Calculated properties

Within AM05, ordered Zn₀.₅Cd₀.₅Se (Pmn2₁, no. 31) is found to have a median of the optical transition energies of 4.624 eV.

the Al₃CuFe₂(1 1 0) surface (P4/mmm, no. 123) (6.1-Å-thick slab) was studied in HSE06, where its density of electronic states g(E) within roughly 0.2 eV on either side of the Fermi level equals 0.211 states/eV per atom, its spin polarisation in the vicinity of the Fermi level equals 4.92 % and its maximum local spin moment equals 2.804 μ_B.

Within r²SCAN+D3(BJ), a freestanding sheet of MoZrSe₄ (Cm, no. 8) (1L) is found to have an ionisation energy of 6.01 eV.

Within PBEsol+D3(BJ), the barium tellurate(0 0 1) surface (P2₁/c, no. 14) (20.3-Å-thick slab) (remark: doubtful: it includes the strain energy of another functional's geometry) is found to have a surface formation energy of 0.71 J m-2.

Ti₇HfC₂N₂ (Pmm2, no. 25) was studied in r²SCAN+SOC, where its density of electronic states g(E) within roughly 0.4 eV on either side of the Fermi level equals 0.528 states/eV per atom.

the Al₃CuAg(112̄0) surface (P3̄m1, no. 164) (8.4-Å-thick slab) was studied in BLYP, where its density of electronic states g(E) within roughly 0.2 eV on either side of the Fermi level equals 0.348 states/eV per atom.

Within HSE06+D3(BJ), a neutral Se vacancy (site 1 of 3) in PdNb2Se6 (C2/m) (45-atom cell) is found to have a density of electronic states g(E) within roughly 0.4 eV on either side of the Fermi level of 0.205 states/eV per atom.

the CsCl-type IrSc(1 1 0) surface (6.8-Å-thick slab) was studied in r²SCAN+rVV10, where its surface formation energy equals 2.27 J m-2.

Within HSE06+D3, Mg2NiBr6 (C2/m) is found to have a calculated band gap of 3.54 eV.

Ti₅HfN₅ (C2/m, no. 12) was studied in r²SCAN+SOC, where its density of electronic states g(E) within roughly 0.4 eV on either side of the Fermi level equals 0.458 states/eV per atom.

Within LDA, rutile TiO2 (P42/mnm) is found to have an average volume per atom of 10.1 Å^3/atom. Measurements on it find a volume of 10.40 Å³/atom (diffraction).

The (100) surface of SrScHfPt2 (I-4m2) (9.1 Å film) was studied in rev-vdW-DF2, where its calculated band gap equals 0.00 eV.

The (11-20) surface of MgScAu2Si2 (P-6m2) (4.2 Å film) was studied in HSE06, where its work function Φ equals 4.30 eV.

Within PBEsol+DMFT, a freestanding sheet of molybdenum ditelluride (P6̄m2, no. 187) (1L) is found to have a max. long-lived d moment (PM state) of 0.000 μ_B and a maximum instantaneous local moment of a d shell of 1.783 μ_B.

ordered In₀.₅Ga₀.₅N (Amm2, no. 38) was studied in HSE06, where its calculated largest energy gap near the Fermi level equals 1.404 eV and its calculated ε(lowest unoccupied) − ε(highest occupied) equals 1.404 eV. In the lab, In0.5Ga0.5N (alloy, wurtzite, P63mc) shows a band gap of 1.75 eV (film, 295 K, optical absorption).

Within HSE06, a Fe substitutional on Sc (Fe_Sc) in CrB-type scandium monosilicide (Cmcm, no. 63) (site fraction 1/14) is found to have a ΔE_sub of 2.49 eV.